First-principles data

GGA-PBEsol run on MoCu₂ (C2/c, No. 15) finished: polycrystalline longitudinal sound velocity = 5.206 km s⁻¹, transverse sound velocity vt of the polycrystalline aggregate = 2.106 km s⁻¹, ΘD (elastic) = 303.5 K
rigid-ion Morse (force field) run on Sr₃SiO₅ (tristrontium silicate) (P4̄3m, No. 215) finished: polycrystalline longitudinal sound velocity = 5.230 km s⁻¹, transverse sound velocity vt of the polycrystalline aggregate = 2.752 km s⁻¹, ΘD (elastic) = 360.2 K
GGA-PBEsol run on TaNbTiN3 (Amm2) finished: polycrystalline longitudinal sound velocity = 7.825 km s⁻¹, transverse sound velocity vt of the polycrystalline aggregate = 4.641 km s⁻¹, ΘD (elastic) = 703.7 K; vs experiment: TaNbTiN3 (alloy, Fm-3m): Debye temperature = 673 K (calorimetric, T^3 term of low-temperature heat capacity)
PET-OMat-S (machine-learned potential) run on Mn₂FeSn (F4̄3m, No. 216) finished: polycrystalline longitudinal sound velocity = 4.625 km s⁻¹, transverse sound velocity vt of the polycrystalline aggregate = 2.490 km s⁻¹, ΘD (elastic) = 347.2 K
GGA-PBEsol run on ordered Mg₀.₇₅Cd₀.₂₅S₀.₇₅Se₀.₂₅ (Cm, No. 8) finished: polycrystalline longitudinal sound velocity = 4.985 km s⁻¹, transverse sound velocity vt of the polycrystalline aggregate = 2.309 km s⁻¹, ΘD (elastic) = 268.7 K
GGA-PBEsol run on ordered Ti₃Ni₂In₀.₅Ga₀.₅ (I4/mmm, No. 139) finished: polycrystalline longitudinal sound velocity = 5.563 km s⁻¹, transverse sound velocity vt of the polycrystalline aggregate = 2.688 km s⁻¹, ΘD (elastic) = 369.9 K
GGA-PBEsol run on Sr₂CdIn₃ (Cm, No. 8) finished: polycrystalline longitudinal sound velocity = 3.501 km s⁻¹, transverse sound velocity vt of the polycrystalline aggregate = 2.063 km s⁻¹, ΘD (elastic) = 223.0 K
HSE06 hybrid DFT run on ordered Hf₀.₅Zr₀.₅MnFeP₂ (C222, No. 21) finished: polycrystalline longitudinal sound velocity = 7.259 km s⁻¹, transverse sound velocity vt of the polycrystalline aggregate = 4.213 km s⁻¹, ΘD (elastic) = 598.9 K
GGA-PBEsol run on Sn₂Si₂Ge₃C (Cmm2, No. 35) finished: polycrystalline longitudinal sound velocity = 4.922 km s⁻¹, transverse sound velocity vt of the polycrystalline aggregate = 2.613 km s⁻¹, ΘD (elastic) = 314.5 K
PET-OMAD-S (machine-learned potential) run on TaIrSn (F4̄3m, No. 216) finished: polycrystalline longitudinal sound velocity = 4.505 km s⁻¹, transverse sound velocity vt of the polycrystalline aggregate = 2.117 km s⁻¹, ΘD (elastic) = 263.4 K
GGA-PBEsol run on LaLu₃S₄F₄ (Imm2, No. 44) finished: polycrystalline longitudinal sound velocity = 4.821 km s⁻¹, transverse sound velocity vt of the polycrystalline aggregate = 2.527 km s⁻¹, ΘD (elastic) = 330.7 K
r2SCAN meta-GGA run on Si2Te3S (C2) finished: polycrystalline longitudinal sound velocity = 3.007 km s⁻¹, transverse sound velocity vt of the polycrystalline aggregate = 1.804 km s⁻¹, ΘD (elastic) = 187.9 K